crystal	space group	measured	functional	average volume per atom [Å3/atom]
CrNiPd₁₄	Amm2	-	r²SCAN	14.7
Ti₃Al₄C₆	R3̄m	-	r²SCAN	10.8
LiZn₂GaSe₄	I4̄2m	-	r²SCAN	22.9
Ba2ZnIn4Ga3	P-4m2	-	r²SCAN	26.0
Hf₆FeGe₂	P6̄2m	-	r²SCAN	19.1
Ag2AuZn	P4/mmm	-	r²SCAN	16.5
YMnFe	Imma	-	r²SCAN	18.4
SrRhGe	P2₁3	-	r²SCAN	23.8
Ce2PuO4Te	P4/mmm	-	r2SCAN+U	18.2
Na2PuZr2Te6	C2/m	-	r2SCAN+rVV10	31.5
Sc₂RuAu	P4/mmm	-	r²SCAN	17.8
K₃HoOs₂O₉	P3̄m1	-	r²SCAN	13.0
Sc₂Mg₂Cu	I4/mmm	-	r²SCAN	20.7
NaB3H8	Pmn21	volume 8.70 Å³/atom (173 K, diffraction)	r2SCAN+rVV10	8.0
KSnBr2F	P21/m	-	r2SCAN+rVV10	26.8
SrCa2Bi2	P-3m1	-	r2SCAN+rVV10	37.6
Y₃MnTe	P2₁/m	-	r2SCAN+rVV10	27.1
PtAg2Au	C2/m	-	r²SCAN	16.7
Mg₂FeGe₂	C2/m	-	r²SCAN	17.5
BaTeF₆	C2/m	BaTeF6 (Fdd2): volume 16.11 Å³/atom (diffraction)	r²SCAN	25.4
Hf₂TiAlN	P4/mmm	-	r²SCAN	15.9
BaAgF₆	R3̄m	-	r²SCAN	15.3
CaZrSb₂	R3̄m	-	r2SCAN+rVV10	27.9
Cs₃Ga₂As₃	P2₁/m	-	r2SCAN+rVV10	31.8
Ta₅Mo	P2/m	-	r²SCAN	17.6
Pu2VCl8	C2/m	-	r2SCAN+U+rVV10	25.1
NiCoSe2	P-4m2	-	r2SCAN+rVV10	18.3
HfRhCuIn	F-43m	-	r²SCAN	16.5
In10IrS10	Pbam	-	r2SCAN+rVV10	24.4
SrAg₂P₄O₁₂	P4/nbm	-	r²SCAN	13.3
KReH₂Br₈	P1̄	-	r2SCAN+rVV10	28.8
K₂NaThF₈	Pmmm	-	r²SCAN	16.3